compound, space group, case, theory, remark, ionization energy [eV], measured
CsBiSTe, R3m, "(11-20) surface, 13.0 Å film", sX-LDA, -, 4.5, -
monoclinic Cu2CdGeSSe3, Cm, "(0 1 0) slab, t_film = 8.0 Å", HSE, -, 6.1, -
tetragonal GaAl2AsSb2, I-4m2, "(1 0 0) slab, t_film = 4.2 Å", GGA-PBEsol, -, 5.0, -
monoclinic Ge4SeTe3, P2/c, "(1 1 0) slab, t_film = 10.4 Å", GGA-PBEsol, "doubtful: the cells may differ in a second way, such as a distortion that only some of them made, so their differences needn't come from the stated change", 4.4, -
rhombohedral CdPbO3, R-3, "(10-11) slab, t_film = 9.3 Å", GGA-PBEsol, -, 6.5, -
orthorhombic In4AlAs2Sb3, Imm2, "(1 0 0) slab, t_film = 8.9 Å", r²SCAN, -, 4.8, -
monoclinic CdZn2O3, Cc, "(0 1 0) slab, t_film = 5.0 Å", HSE, -, 6.1, -
monoclinic ZrSn2S2Se4, C2/m, "2D sheet, 1L nanosheet", HSE06+D3, -, 6.5, -
orthorhombic ScPdP, Pnma, "(0 1 0) slab, t_film = 7.6 Å", r²SCAN, -, 4.2, -
SrZn2P2, I4/mmm, "(101) surface, 11.2 Å film", HISS, -, 5.3, "SrZn2P2 (P-3m1): ionisation energy = 5 eV (powder, photoelectron yield spectroscopy)"
Ge9C, -, "(010) film, about 8 Å thick", HSE, doubtful: this k-mesh is coarse for a metal, 4.8, -
Mg2Cd3S3Se2, R3m, "(11-20) surface, 4.1 Å film", PBEsol+D3, -, 6.0, -
tetragonal Pb3SnSe4, I4/mmm, "(1 0 0) slab, t_film = 12.1 Å", BEEF-vdW, -, 4.4, -
NaFeGe2O6 pyroxene, -, "(0 0 1) slab, t_film = 7.9 Å", r²SCAN, not the ground state, 6.5, -
trigonal Ga4NP2Sb, P3m1, "(11-20) slab, t_film = 9.5 Å", r²SCAN, -, 4.8, -
monoclinic MnGeS4, C2/m, "2D sheet, 2-layer slab", HSE, -, 6.6, -